Computed values

1. nickel tungstate (space group P2/c, No. 13), (001) surface, 5.0 Å thin film: GGA-PBE EA 6.4 eV
2. Ga4P2AsSb (space group R3m, No. 160), (11-20) surface, 8.1 Å thin film: GGA-PBE surface energy per unit area 0.5 J m⁻²
3. Pt3Mg2O8 (space group R-3m, No. 166): GGA-PBEsol hole effective mass (harmonic mean over directions) 1.968 mₑ, shear modulus (VRH average) 43.06 GPa, polycrystalline Young's modulus (Hill) 117.2 GPa, c11 250.7 GPa, c12 103.4 GPa
4. Mo6Fe7 (space group R-3m, No. 166): LDA lattice parameter a 4.652 angstrom, c-axis lattice parameter 25.19 angstrom; vs experiment: a = 4.755, c = 25.716 Å (D8_5)
5. Sn3Pb3Ca2 (space group P-4m2, No. 115): GGA-PBEsol (remark: doubtful) DOS near EF (about ±0.4 eV) 0.474 states/eV per atom
6. VNbTiHfO8 (space group Cm, No. 8): SevenNet-l3i5 (machine-learned potential) volume per atom 13 Å^3/atom
7. NiCo (space group P-6m2, No. 187), (11-20) surface, 8.6 Å thin film: r²SCAN (remark: doubtful: it includes the strain energy of another functional's geometry) surface energy per unit area 2.6 J m⁻²
8. cubic strontium fluoride (space group Fm-3m, No. 225), (111) surface, 6.8 Å thin film: GGA-PBE theoretical smallest direct gap 6.311 eV
9. Th4As3PTe4 (space group I-42m, No. 121): r²SCAN DOS near EF (about ±0.4 eV) 0.246 states/eV per atom, shear modulus (VRH average) 37.67 GPa, polycrystalline Young's modulus (Hill) 97.28 GPa, Hill-averaged Poisson ratio 0.291, polycrystalline longitudinal sound velocity 3.867 km/s, transverse wave speed cT in a polycrystalline solid 2.099 km/s
10. cadmium metaarsenate (space group P-31m, No. 162), (11-20) surface, 9.8 Å thin film: GGA-PBEsol EA 6.2 eV
11. Al3AsSb2 (space group P3m1, No. 156): GGA-PBE lattice parameter a 4.278 angstrom, c-axis lattice parameter 21.16 angstrom
12. SiO2 (space group P1), neutral Li interstitial, 24-atom cell: GGA-PBEsol maximum host-atom displacement 0.174 angstrom
13. In2MoWAs2 (space group C2/m, No. 12), (100) surface, 18.7 Å thin film: GGA-PBEsol ⟨dNN⟩ 2.651 angstrom, height difference between the highest and lowest nuclei in the film 20.34 angstrom, min. internuclear distance 2.545 angstrom
14. LiZn3 (space group P63/mmc), neutral Zn vacancy, 24-atom cell: r²SCAN (remark: doubtful) DOS near EF (about ±0.4 eV) 0.241 states/eV per atom
15. ZnN2H4Se (space group P2_1, No. 4), Zn_Se× defect, vs. pure elements, 32 atoms/cell: PBE+D3 (remark: doubtful: it includes the strain energy of another functional's geometry) formation energy 4.3 eV
16. InTe (space group I4/mcm), Cd substituting for In (10-fold site), 1 in 16: optB88-vdW theoretical highest occupied to lowest unoccupied eigenvalue gap 0.000 eV
17. CuBiSeO (space group P4/nmm, No. 129), (100) surface, 7.7 Å thin film: HSE06 ionization potential 4.7 eV
18. hcp Hf (space group P63/mmc), (10-10) surface, 13.7 Å film: r²SCAN DOS near EF (about ±0.2 eV) 1.104 states/eV per atom
19. Sn2Au (space group Pbca, No. 61), In_Sn defect (site 1 of 2), site fraction 1/16: GGA-PBE DOS near EF (about ±0.4 eV) 0.405 states/eV per atom
20. Mo4S3Se3Te2 (space group Pm), neutral Te vacancy (site 2 of 2), 24-atom cell, from the pure elements: PET-MAD-S 1.6+D3(BJ) (machine-learned potential) formation energy 2.0 eV
21. MoW2Si6 (space group C222, No. 21), (001) surface, 19.8 Å thin film: GGA-PBE WF 4.3 eV
22. ordered InSb0.75As0.25 (space group P-43m, No. 215): optB88-vdW mixing energy relative to InSb and InAs in the F-43m structure 14.39 meV/atom
23. In3Al2P2As3 (space group Cm), neutral Al vacancy (site 2 of 2), 30-atom cell: GGA-PBEsol (remark: doubtful: the moment doesn't fit the electron count, so bands are partly filled on this k-mesh) total magnetic moment per cell 1.221 Bohr magnetons, largest atomic spin magnetic moment 0.138 Bohr magnetons
24. alpha-Cs3Sb2Cl9 (space group P321), Te substituting for Cl (5-fold site), 1 in 18: PBEsol+D3 theoretical largest energy gap near the Fermi level 1.637 eV, theoretical highest occupied to lowest unoccupied eigenvalue gap 0.000 eV; vs experiment: undoped Cs3Sb2Cl9 (P321): optical gap = 2.86 eV (single crystal, 295 K, UV-vis absorption edge)